First-principles data

r2SCAN+rVV10 run on LaCo2As3 (space group Pbcm) finished: V/N = 17 Å³ per atom
r2SCAN+rVV10 run on Al2BiSb (space group R-3m) finished: V/N = 31 Å³ per atom
r2SCAN+U run on BaMnCrO6 (space group Pmc21) finished: V/N = 15 Å³ per atom
r2SCAN run on cubic perovskite lead(II) titanate finished: V/N = 12 Å³ per atom [measured: PbTiO3 (P4mm): volume 12.63 Å³/atom (diffraction)]
r2SCAN+rVV10 run on TiO(CO3) (space group Imma) finished: V/N = 12 Å³ per atom
r2SCAN run on Fe5CoPt2 (space group R-3m) finished: V/N = 13 Å³ per atom
r2SCAN run on IrCuSi2 (space group P-6m2) finished: V/N = 15 Å³ per atom
r2SCAN run on SrZr2O5 (space group Pna21) finished: V/N = 12 Å³ per atom
r2SCAN run on D8₈ Mn5Si3 finished: V/N = 13 Å³ per atom [measured: volume 12.38 Å³/atom (diffraction)]
r2SCAN run on In2Al3N5 (space group Cmc21) finished: V/N = 12 Å³ per atom
r2SCAN run on Zr6MnRu3Ga2O2 (space group R-3m) finished: V/N = 16 Å³ per atom
r2SCAN run on VNiC (space group P4/nmm) finished: V/N = 10 Å³ per atom
r2SCAN run on Ca3LaGaSb4 (space group Cmc21) finished: V/N = 31 Å³ per atom
r2SCAN run on Ti2GeWN6 (space group P-1) finished: V/N = 13 Å³ per atom
r2SCAN run on aluminum(III) oxide (space group P21/c) finished: V/N = 10 Å³ per atom [measured: Al2O3 (R-3c): volume 8.47 Å³/atom (300 K, diffraction)]
r2SCAN run on Zn3MoO6 (space group Pa-3) finished: V/N = 12 Å³ per atom
r2SCAN run on TiSi2N4 (space group C2/m) finished: V/N = 12 Å³ per atom
r2SCAN run on Li2Nb3O3 (space group C2/m) finished: V/N = 12 Å³ per atom
r2SCAN run on Na2La2TaV3O12 (space group C2) finished: V/N = 12 Å³ per atom
r2SCAN run on Sn7Ge3 (space group C2) finished: V/N = 31 Å³ per atom
r2SCAN+rVV10 run on C3Sb5As (space group P-3) finished: V/N = 23 Å³ per atom
r2SCAN run on In4WO5 (space group P21/c) finished: V/N = 16 Å³ per atom
r2SCAN+rVV10 run on Pd2SnBi2 (space group P21/m) finished: V/N = 23 Å³ per atom
r2SCAN run on V2ZnSi3 (space group P-1) finished: V/N = 13 Å³ per atom
r2SCAN run on BaZrNbSe5 (space group P-1) finished: V/N = 27 Å³ per atom
r2SCAN run on K2Nb3SbO11 (space group R-3c) finished: V/N = 12 Å³ per atom
r2SCAN+U+rVV10 run on VSeF2 (space group P21/c) finished: V/N = 17 Å³ per atom
PBEsol run on In2B (space group C2) finished: V/N = 19 Å³ per atom
r2SCAN+rVV10 run on Y2TaS5 (space group P-1) finished: V/N = 21 Å³ per atom
r2SCAN+U run on MgV3Si2O8 (space group C2/c) finished: V/N = 10 Å³ per atom
r2SCAN run on GaAlBN3 (space group P21) finished: V/N = 10 Å³ per atom
r2SCAN run on Ca7B2 (space group P4/mmm) finished: V/N = 34 Å³ per atom